DFT results

Mg3CdO4 (space group Pm-3m) was studied in GGA-PBEsol, where its lattice parameter along the a axis equals 4.395 Å, its theoretical density equals 4.875 g/cm^3, its average nearest-neighbour interatomic distance equals 2.198 Å, its min. Mg–1NN distance equals 2.198 Å and its longest Mg–neighbour distance in the first coordination sphere equals 2.198 Å.
Within WC, In (space group Fm-3m, #225) is found to have a volume of 26.1 Å^3/atom. When In (I4/mmm) is measured, the volume is 26.02 Å³/atom (diffraction).
Within r²SCAN+rVV10, Al3P2Sb (space group P3m1, #156) is found to have a calculated bandgap energy of 0.55 eV.
Ga3AlSb4 (space group R3m, #160) (under +3.38% shear between [0001] and [1-100]) was studied in LDA, where its elastic strain energy equals 2.916 meV per atom and its σ_shear equals 0.992 GPa.
Within r²SCAN, FeSb3 skutterudite (remark: without LO-TO splitting) is found to have a highest phonon wavenumber at q = 0 (without LO–TO splitting) of 268 cm^-1.
Within LDA, Au2Cl3 (space group R-3c, #167) is found to have a volume of 21.4 Å^3/atom.
Within GGA-PBEsol, spinel CdIn2O4 (space group Fd-3m) is found to have a calculated bandgap energy of 0.83 eV.
GaIn2BN4 (space group Pmm2) was studied in rev-vdW-DF2, where its E_f equals 0.24 eV atom⁻¹.
Within WC, In2GaAlO6 (space group P-6m2, #187) (ε_biax = -0.75% in the (0001) plane) (remark: doubtful) is found to have a hole conductivity effective mass (directional harmonic mean) of 1.864 m₀.
Within GGA-PBEsol, MnZn4 (space group Im-3m, #229) (ε = +2% along [001], all other strain components zero) (remark: not the ground state) is found to have a calculated bandgap energy of 0.00 eV.
AuAl2 (space group P-3m1, #164) was studied in GGA-PBEsol, where its volume equals 16.7 Å^3/atom. Experimentally, AuAl2 (Fm-3m) has a volume of 18.00 Å³/atom (diffraction).
Within GLLB-SC, 2H-AlP is found to have an electron effective mass m* of 0.34 m₀.
Cr6OsO12 (space group R-3, #148) was studied in PBE+U, where its largest local magnetic moment (spin contribution) equals 3.020 Bohr magnetons.
Within r²SCAN, GaAlBN3 (space group P3m1) (at 3 GPa) is found to have a volume of 9.2 Å^3/atom.
Within GGA-PBE, TiLi2 (space group P63/mmc, #194) is found to have a volume of 17.1 Å^3/atom.
Within PET-OMat-S (machine-learned potential), Ga2CGe (space group P63/mmc) is found to have an E_f of 0.54 eV atom⁻¹.
Cd2SeTe (space group R-3m) was studied in GGA-PBE, where its volume equals 26.3 Å^3/atom.
Within LDA, 2H-CuGaO2 (space group P63/mmc, #194) (ε_biax = -0.5% in the (11-20) plane) is found to have a volume of 10.5 Å^3/atom. In experiments on unstrained CuGaO2 (R-3m), the volume is 11.32 Å³/atom (diffraction).
Ba2ZrTiO6 (space group P4/mmm) was studied in rSCAN (remark: doubtful: it includes the strain energy of another functional's geometry), where its E_f equals -3.54 eV atom⁻¹.
perovskite CsCdF3 (ε_biax = -2.4% in the (001) plane) was studied in PET-OMAD-S+D3(BJ) (machine-learned potential), where its elastic strain energy equals 9.133 meV per atom and its average in-plane normal stress (+ tensile, − compressive) equals -3.681 GPa.
Within HSE, BiAlO3 (space group R3m, #160) is found to have a calculated bandgap energy of 3.93 eV.
Ba3ZrTi2Se9 (space group P4mm) (-2.4% biaxial strain in the (100) plane) was studied in GGA-PBEsol, where its c-axis lattice parameter equals 14.86 Å, its theoretical density equals 5.724 g/cm^3, its average nearest-neighbour interatomic distance equals 2.664 Å, its min. Zr–1NN distance equals 2.497 Å, its longest Zr–neighbour distance in the first coordination sphere equals 2.667 Å and its out-of-plane strain normal to (100) equals 2.057 %.
CdS (space group P63mc, #186) (in the unit cell of CdSe) was studied in GGA-PBEsol, where its calculated minimum direct energy gap equals 0.736 eV. In experiments on unstrained CdS (wurtzite, P63mc), the band gap is 2.41 eV (direct).
Within SCAN, WReTe4 (space group P-6m2, #187) is found to have a mean density of states in a window of roughly ±0.2 eV centred on E_F of 0.510 states/eV per atom.
Li2BiNbO6 (space group R-3) (at 2 GPa) was studied in GGA-PBE, where its calculated minimum direct energy gap equals 1.637 eV.
Within SevenNet-l3i5 (machine-learned potential), W4Ag3 (space group Fmm2, #42) (uniaxially strained by -3% along [001]) is found to have a volume of 16.7 Å^3/atom.
Within LDA, NaNbO3 (space group Pm-3m) is found to have a volume of 11.8 Å^3/atom. In the lab, NaNbO3 (Pm-3m) shows a volume of 12.24 Å³/atom (diffraction).
Within GGA-PBEsol, Ba3HfSn2O9 (space group P4/mmm, #123) (at 3 gigapascals) is found to have a volume of 13.9 Å^3/atom.
CaTlFeF6 (space group P-31c, #163) was studied in PBE+U, where its volume equals 16.1 Å^3/atom.
A sheet of InGaS2 was studied in HSEsol (remark: doubtful), where its CBM depth below vacuum equals 4.13 eV.
Cs3CuF5 (space group P4/mbm, #127) was studied in PET-OMat-S (machine-learned potential), where its volume equals 23.7 Å^3/atom.
Within rev-vdW-DF2, CrPC (space group R-3m, #166) is found to have an E_f of 0.44 eV atom⁻¹.